DFT results

According to r²SCAN+D3(BJ), RbNa2TaSe4 [I-42m] (at 8 GPa) (remark: without LO-TO splitting) has a highest-frequency Γ mode without LO–TO splitting of 301 1/cm.

At the MACE-MPA-0 (machine-learned potential) level, MgHg4S3Te2 [R3m] shows an elastic modulus C44 of 11.30 GPa, a ν (Hill average) of 0.346, an isotropic aggregate V_P of 3.037 km/s, an isotropic aggregate V_S of 1.475 km/s and a Debye temperature (elastic) of 157.8 K.

According to RPA@r²SCAN, TaPt2Cu [Pmmm] has a formation energy per atom of -0.5 eV atom⁻¹.

According to WC, KAlS2 [R-3m] has a m_e* of 0.39 m₀.

Experimentally, unstrained CdS (zincblende, F-43m) has a band gap of 2.53 eV (300 K, direct). According to HSE06, zinc blende CdS [F-43m] (+2% [110] uniaxial strain) has a computed band-gap energy of 1.8 eV.

According to PBEsol, In5As4Sb [R3m] has an average volume per atom of 29 A^3/atom.

According to PBEsol, Y2ZnAl [P4/mmm] has an intrinsic resistivity at 300 K of 39 μΩ cm.

According to BLYP+D3(BJ)-ATM, Li2ZnSiTe4 [I-42m] has an elastic modulus C13 of 27.90 GPa, an elastic modulus C33 of 48.50 GPa, an elastic modulus C44 of 13.78 GPa, a ν (Hill average) of 0.330, an isotropic aggregate V_P of 3.429 km/s and an isotropic aggregate V_S of 1.727 km/s.

In the lab, Rb2SnCl6 (Fm-3m) shows an optical gap of 4.42 eV (powder, diffuse reflectance). At the evGW0@r²SCAN level, vacancy-ordered double perovskite Rb2SnCl6 shows a computed band-gap energy of 5.8 eV.

According to HSE06, SrCoO6Br [P312] (on the lattice of SrCoO6I) has a computed band-gap energy of 3.1 eV.

When BaCu4As2 (R-3m) at ambient pressure is measured, the volume is 18.09 Å³/atom (diffraction). According to HSE06, BaCu4As2 [Cmmm] (at 20 GPa) has an average volume per atom of 15 A^3/atom.

According to r2SCAN, CuAuAl2S4 [I-4] has a formation energy per atom of -0.9 eV atom⁻¹.

According to PBEsol, AgAlGeS4 [I-4] has a m_e* of 0.28 m₀.

According to PBEsol, Zn3Ir [I4/mmm] has a near-Fermi-level density of states (DOS, window half-width ≈ 0.2 eV) of 0.316 states/eV per atom, an avg. Fermi velocity v_F of 6.622 10⁵ m/s, a direction-averaged Drude plasma frequency of 5.343 eV, a ħω_p,ab of 5.332 eV, an intraband plasma energy for polarisation parallel to the c axis of 5.364 eV and an orientation-averaged ρλ product of 12.03 10⁻¹⁶ Ω m².

At the MACE-MPA-0 (machine-learned potential) level, Sc2TeS [P63/mmc] shows a Voigt–Reuss–Hill shear modulus of 50.84 GPa, a polycrystalline Young's modulus (Hill) of 124.7 GPa, an elastic modulus C11 of 131.0 GPa, an elastic modulus C12 of 42.72 GPa, an elastic modulus C13 of 50.07 GPa and an elastic modulus C33 of 136.9 GPa.

According to PBEsol+DMFT, PdAl2 [P-62m] has a largest paramagnetic-state d-shell local moment at long times of 0.021 μ_B, a max. instantaneous d moment of 0.715 μ_B and a quasiparticle mass enhancement of 1.004.

At the PBEsol level, BaMgAl [I4/mmm] shows a near-Fermi-level density of states (DOS, window half-width ≈ 0.2 eV) of 0.699 states/eV per atom, a Voigt–Reuss–Hill shear modulus of 15.07 GPa, a polycrystalline Young's modulus (Hill) of 38.00 GPa, an elastic modulus C11 of 60.21 GPa, an elastic modulus C12 of 5.77 GPa and an elastic modulus C13 of 18.34 GPa.

At the LDA level, TaNbWSi6 [Fmm2] shows an average volume per atom of 14 A^3/atom.

According to PET-OMat-S (machine-learned potential), GaAlAsSb [R3m] has a Voigt–Reuss–Hill shear modulus of 31.46 GPa, a polycrystalline Young's modulus (Hill) of 78.54 GPa, an elastic modulus C11 of 95.93 GPa, an elastic modulus C12 of 29.76 GPa, an elastic modulus C13 of 26.79 GPa and an elastic modulus C33 of 109.7 GPa.

According to PBEsol+SOC, LiFeO3 [R-3] has a maximum site-projected spin moment of 2.095 μ_B and a largest single-atom μ_orb (magnitude) of 0.002 μ_B.

According to r2SCAN, As2GeO5 [Cmc21] has a m_e* of 0.72 m₀.

At the LDA level, LaIrGaN [P4/nmm] (cell parameters taken from LaPtGaN) shows a near-Fermi-level density of states (DOS, window half-width ≈ 0.2 eV) of 0.393 states/eV per atom.

According to PBEsol, TaWPd6 [Cmmm] has an average volume per atom of 15 A^3/atom.

According to r²SCAN-L, TiNb3Al4 [Pm] has an average volume per atom of 16 A^3/atom.